Ta2O5 (Cmmm), (010) surface plane, 13.0 Å film
functional: DFT-PBE
calculated minimum direct band gap: 1.726 eV
observed: bulk Ta2O5 (Amm2): band gap 4.0 eV (powder, diffuse reflectance)

matlockite-type PbFBr, (100) surface plane, 4.1 Å film
functional: HSE06@PBE
calculated minimum direct band gap: 4.493 eV

CdHfO3 (C2/m), (001) surface plane, 14.1 Å film
functional: DFT-PBE
calculated minimum direct band gap: 2.574 eV

ordered SnS1.75Se0.25 (Pm), two-dimensional crystal, 2 layers
functional: DFT-HSE06
calculated minimum direct band gap: 2.039 eV

cuprite Cu2O, (111) surface plane, 12.2 Å film
functional: DFT-r2SCAN
calculated minimum direct band gap: 0.668 eV
observed: bulk Cu2O (Pn-3m): band gap 2.17 eV (300 K, direct)

SnPtS2Se2 (C2/m), two-dimensional crystal, 3 layers
functional: HSE06@PBE
calculated minimum direct band gap: 1.355 eV

α-PbO2-type GeO2 (Pbcn)
functional: HSE06@PBE
calculated minimum direct band gap: 3.754 eV
observed: GeO2 (rutile, P42/mnm): band gap 4.6 eV

wurtzite GaAs (P6_3mc), (10-10) surface plane, 7.0 Å film
functional: HSE06@PBE
calculated minimum direct band gap: 1.685 eV
observed: bulk GaAs (F-43m): band gap 1.4 eV (300 K)

Li3Bi (P6_3/mmc), (10-10) surface plane, 8.3 Å film
functional: DFT-HSE06
calculated minimum direct band gap: 0.379 eV

Ga5AlN6 (P31m), (10-10) surface plane, 9.5 Å film
functional: DFT-PBEsol
calculated minimum direct band gap: 2.052 eV

InAlAsSb (P3m1), (11-20) surface plane, 10.8 Å film
functional: HSEsol
calculated minimum direct band gap: 1.521 eV

CsI (Fm-3m), (001) surface plane, 11.5 Å film
functional: HSE06@PBE
calculated minimum direct band gap: 4.864 eV
observed: bulk CsI (Pm-3m): band gap 6.4 eV (host lattice of activated phosphor)

rock-salt BaTe, (110) surface plane, 19.7 Å film
functional: HSEsol
calculated minimum direct band gap: 1.904 eV

Cs2SnF6 (P-3m1), (11-20) surface plane, 6.3 Å film
functional: PBE+D3(BJ)
calculated minimum direct band gap: 5.519 eV

PdPtF6 (R-3), (11-20) surface plane, 10.5 Å film
functional: DFT-PBE
remark: doubtful: the gap is so narrow that the bands may be crossed or inverted
calculated minimum direct band gap: 0.074 eV

chalcopyrite CuInSe2, (110) surface plane, 8.1 Å film
functional: HSEsol
calculated minimum direct band gap: 1.545 eV
observed: bulk CuInSe2 (chalcopyrite, I-42d): band gap 1.02 eV (approximate)

β-Si3N4, (0001) surface plane, 5.8 Å film
functional: DFT-r2SCAN
calculated minimum direct band gap: 2.784 eV
observed: bulk Si3N4 (cubic spinel, Fd-3m): band gap 4.8 eV (powder, soft X-ray absorption and emission spectroscopy)

YN (Fm-3m), (001) surface, 12.1 Å film
functional: DFT (LDA)
remark: doubtful: the gap is so narrow that the bands may be crossed or inverted
calculated minimum direct band gap: 0.057 eV
observed: bulk YN (Fm-3m): smallest direct gap 1.45 eV (powder, optical absorption edge)

ordered Sc0.5Al0.5N (I4_1/amd)
functional: DFT-PBEsol
calculated minimum direct band gap: 0.935 eV

PbSnBr4 (C2/m), two-dimensional crystal, 2 layers
functional: DFT-PBE
calculated minimum direct band gap: 2.466 eV

M'-YTaO4 (P2/c)
functional: DFT (LDA)
calculated minimum direct band gap: 4.234 eV
observed: YTaO4 (C2/c): optical gap 5.0 eV (single crystal, absorption edge from Tauc plots of polarized transmittance)

alpha-GeSe, two-dimensional crystal, 2 layers
functional: HSE06@PBE
calculated minimum direct band gap: 1.409 eV
observed: GeSe (Pnma): smallest direct gap 1.52 eV (nanostructure, 4 layers, diffuse reflectance)

ordered Si0.5Ge0.5 (P3m1), (11-20) surface plane, 6.0 Å film, hydrogen-capped
functional: DFT (LDA)
calculated minimum direct band gap: 1.428 eV

BaSrZn2O2S2 (Amm2)
functional: HSEsol
calculated minimum direct band gap: 3.663 eV